Calculated properties

Task: estimate the DFT-LDA result for ordered Mg₀.₂Cd₀.₈Se₀.₄Te₀.₆ in #119 (uniaxial [110] strain of +1.5%).
Answer: volume 30.7 A^3/atom

Task: estimate the GGA-PBE result for InCa₃ in #225.
Answer: volume 32.7 A^3/atom

Q: What does GGA-PBEsol give for SnHfO₄ in #88 (at 12 GPa)?
A: The volume is 10.6 A^3/atom.

Task: estimate the PET-OMat-S+D3(BJ) (machine-learned potential) result for WMoSi4 in P2.
Answer: volume 13.1 A^3/atom

Task: estimate the MEAM (force field) result for Mn2FeCo in P4mm (-0.75% biaxial strain in the (110) plane).
Answer: volume 11.7 A^3/atom

Task: estimate the GGA-PBEsol result for H₃Cu₂O₃I in #166 (remark: doubtful).
Answer: volume 11.7 A^3/atom

Task: estimate the MACE-MPA-0 (machine-learned potential) result for Ti₂AgLaO₆ in #123.
Answer: volume 12.1 A^3/atom

Q: What does GGA-PBE give for orthorhombic PtSi (uniaxial [001] strain of +1.6%)?
A: The volume is 15.4 A^3/atom.
In experiments on unstrained PtSi (Pnma), the volume is 14.79 Å³/atom (diffraction).

Q: What does rigid-ion Morse (force field) give for ordered Mg₀.₅Zn₀.₅O in #160 (ε_biax = +1.6% in the (0001) plane)?
A: The volume is 12.1 A^3/atom.

Task: estimate the EAM (force field) result for AlAg in #6 (ε_biax = +1.5% in the (001) plane).
Answer: volume 16.9 A^3/atom
Measurements on unstrained AlAg (R-3m) find a volume of 17.18 Å³/atom (diffraction).

Task: estimate the PET-OMat-S (machine-learned potential) result for ZrAs in #216.
Answer: volume 27.9 A^3/atom
Experiment gives ZrAs (P63/mmc) a volume of 20.16 Å³/atom (diffraction).

Q: What does DFT-LDA give for Zn₆SSe₅ in #8?
A: The volume is 21.3 A^3/atom.

Task: estimate the GGA-PBEsol result for SnIn₅ in #12 (ε_biax = -0.75% in the (010) plane).
Answer: volume 25.6 A^3/atom

Task: estimate the PET-OMat-S (machine-learned potential) result for TiN in #139 (at 10 GPa).
Answer: volume 9.3 A^3/atom
In experiments on TiN (Fm-3m) at ambient pressure, the volume is 9.49 Å³/atom (diffraction).

Task: estimate the PET-MAD-S 1.6 (machine-learned potential) result for rock-salt TiC in Fm-3m (at 10 GPa).
Answer: volume 9.9 A^3/atom
When TiC (Fm-3m) at ambient pressure is measured, the volume is 10.13 Å³/atom (diffraction).

Q: What does GGA-PBEsol give for Zn₃Mg₄O₇ in #166 (uniaxial [1-100] strain of +3%)?
A: The volume is 9.7 A^3/atom.